Experimentally, undoped HfS2 (P-3m1) has a band gap of 2.02 eV (300 K, transmittance and thermoreflectance).
Task: estimate the DFT-LDA result for a substitutional Rh impurity at the Hf site in 1T-hafnium disulfide (P3̄m1, trigonal) (substituted fraction x = 1/9).
Answer: computed largest energy gap near the Fermi level 0.961 eV and computed energy gap between occupied and unoccupied states 0.000 eV

Task: estimate the PET-MAD-S 1.6+D3(BJ) (machine-learned potential) result for ordered Hg₀.₄Zn₀.₆S₀.₈Se₀.₂ (Cm, monoclinic) (remark: without LO-TO splitting).
Answer: highest-frequency Γ mode without LO–TO splitting 328 cm^-1

Q: What does HSE06 hybrid DFT give for the (001) facet of Zn₃CaGe₂ (C2/m, monoclinic) (13.5-Å-thick slab)?
A: The density of electronic states g(E) within roughly 0.2 eV on either side of the Fermi level is 0.219 states/eV per atom.

Task: estimate the SCAN result for LuY₄P₅ (I4/m, tetragonal).
Answer: density of electronic states g(E) within roughly 0.4 eV on either side of the Fermi level 0.085 states/eV per atom

Task: estimate the HSE06 hybrid DFT result for the (001) facet of PdYGe₂ (Cmcm, orthorhombic) (6.4-Å-thick slab).
Answer: density of electronic states g(E) within roughly 0.2 eV on either side of the Fermi level 0.517 states/eV per atom

Task: estimate the DFT (PBEsol) result for a nanosheet of PdVTe₄ (Cm, monoclinic) (N = 2 layers).
Answer: density of electronic states g(E) within roughly 0.2 eV on either side of the Fermi level 0.827 states/eV per atom and maximum local spin moment 0.000 μ_B

Task: estimate the DD-RSH-CAM result for NaSe₂ (sodium tetraselenide) (I4̄2d, tetragonal).
Answer: computed largest energy gap near the Fermi level 2.558 eV and computed energy gap between occupied and unoccupied states 2.558 eV

Task: estimate the BEEF-vdW result for a neutral vacant Al site (site 1 of 2) in Al₄Ga₃N₇ (C2/m, monoclinic) (supercell size: 42 atoms) (remark: doubtful: the moment doesn't fit the electron count, so bands are partly filled on this k-mesh).
Answer: M_tot per cell 2.01 μ_B and maximum local spin moment 0.157 μ_B

Task: estimate the SCAN+rVV10 result for a substitutional Hf impurity at the Mo site in wolframite-type nickel molybdate (P2/c, monoclinic) (substituted fraction x = 1/4) (remark: not the ground state).
Answer: M_tot per cell 6 μ_B and maximum local spin moment 1.433 μ_B

Task: estimate the vdW-DF2 result for a substitutional Pt impurity at the Pd site (13-fold site) in Pd₃B (Pnma, orthorhombic) (substituted fraction x = 1/24) (remark: doubtful: it includes the strain energy of another functional's geometry).
Answer: substitution energy -0.06 eV

Q: What does r2SCAN meta-GGA give for the (112̄0) facet of ordered Cd₀.₈Zn₀.₂Se₀.₂Te₀.₈ (R3m, rhombohedral) (4.5-Å-thick slab)?
A: The γ_surf is 0.23 J/m^2.

Task: estimate the SG4 result for the (100) surface of NbW4Mo (C2/m) (11.7 Å film) (remark: doubtful: it includes the strain energy of another functional's geometry).
Answer: γ_surf 3.87 J/m^2

Q: What does DFT-LDA give for Ta₂Cr₂C₃ (C2/m, monoclinic)?
A: The computed VBM–CBM gap is 0.00 eV.

Task: estimate the HSE06 hybrid DFT result for PbS2 (Pa-3).
Answer: computed VBM–CBM gap 1.51 eV

Task: estimate the r2SCAN meta-GGA result for BiGaBa (P3m1, trigonal).
Answer: lattice parameter a 4.696 Å, unit cell dimension c 5.347 Å, density ρ 6.766 g/cc, avg. NN distance rNN 3.052 Å and Ga–neighbour distance averaged over the 6 closest atoms 3.114 Å

Task: estimate the r2SCAN meta-GGA result for Au₄PdSc (C2/m, monoclinic).
Answer: ΔHf -0.51 eV/atom

Task: estimate the DFT-LDA result for the (010) facet of Zn₂MgSe₂Te (Cm, monoclinic) (6.2-Å-thick slab).
Answer: ionization energy 5.84 eV

Q: What does r2SCAN meta-GGA give for a substitutional S impurity at the P site (next to 3 Ga and 1 In) in Ga₂InP₃ (P2, monoclinic) (substituted fraction x = 1/12)?
A: The computed largest energy gap near the Fermi level is 1.249 eV and the computed energy gap between occupied and unoccupied states is 0.000 eV.

Task: estimate the BLYP result for the (001) facet of Pd₈Ir (I4/mmm, tetragonal) (7.7-Å-thick slab).
Answer: density of electronic states g(E) within roughly 0.2 eV on either side of the Fermi level 1.988 states/eV per atom

Task: estimate the SCAN result for Al₂Ti₅C₃ MAX phase.
Answer: density of electronic states g(E) within roughly 0.4 eV on either side of the Fermi level 0.327 states/eV per atom

Task: estimate the r2SCAN+D3(BJ) result for a neutral vacant Na site in PdNaKS₂ (Cmc2₁, orthorhombic) (50-atom simulation cell, with respect to the elemental phases).
Answer: energy of formation 2.79 eV

Q: What does DFT (PBEsol) give for Fe4Ir (I4/m)?
A: The net magnetization is 2.04 μB/atom.

Task: estimate the PET-OMat-S (machine-learned potential) result for Fe2Pd2Ni5 (C2/m).
Answer: Hill shear modulus 73.71 GPa, isotropic Young's modulus in the Voigt–Reuss–Hill (VRH) scheme 193.9 GPa, ω_max(Γ) of the simulation cell 258.1 cm^-1, νH 0.316, longitudinal wave velocity of the polycrystalline aggregate 5.393 km/s and polycrystalline shear wave velocity 2.799 km/s

Q: What does r2SCAN meta-GGA give for the (001) surface of Au2Ag3Zn6 (C2/m) (10.0 Å film)?
A: The γ_surf is 0.89 J/m^2.

Q: What does HSEsol give for the (100) facet of Al₅Ni₄Co (C2/m, monoclinic) (11.7-Å-thick slab)?
A: The work function is 4.27 eV.

Task: estimate the r2SCAN meta-GGA result for a neutral Ti-on-Ta antisite defect in TaTi₅Sb₂ (P4̄m2, tetragonal) (supercell size: 32 atoms).
Answer: density of electronic states g(E) within roughly 0.4 eV on either side of the Fermi level 1.325 states/eV per atom

Q: What does r2SCAN meta-GGA give for the (100) facet of OsLaGe₃ (I4mm, tetragonal) (8.8-Å-thick slab)?
A: The avg. NN distance rNN is 2.569 Å, the slab thickness between the outermost nuclei is 7.053 Å and the smallest interatomic separation is 2.393 Å.

Q: What does PBEsol0 give for a neutral He interstitial in beta-RbCO₂ (supercell size: 32 atoms)?
A: The computed largest energy gap near the Fermi level is 5.497 eV and the computed energy gap between occupied and unoccupied states is 5.497 eV.

Task: estimate the r2SCAN+D3(BJ)-ATM result for a neutral S vacancy (site 2 of 6) in TaW2S6 (Cm) (27-atom cell).
Answer: density of electronic states g(E) within roughly 0.4 eV on either side of the Fermi level 0.301 states/eV per atom

Task: estimate the RS-DDH result for a neutral native Au interstitial in AuFr₄Cl₃ (Cmmm, orthorhombic) (supercell size: 32 atoms).
Answer: computed energy gap between occupied and unoccupied states 2.136 eV, M_tot per cell 1 μ_B and maximum local spin moment 0.156 μ_B

Task: estimate the PBEsol+SOC result for a neutral vacant Pb site (site 3 of 3) in Sn₂Pb₃Se₄Te (Cm, monoclinic) (30-atom simulation cell, with respect to the elemental phases) (remark: doubtful: it includes the strain energy of another functional's geometry).
Answer: energy of formation 1.47 eV

Task: estimate the SevenNet-l3i5 (machine-learned potential) result for L21 AlCo₂Mn.
Answer: volume per atom 11.6 Å³ per atom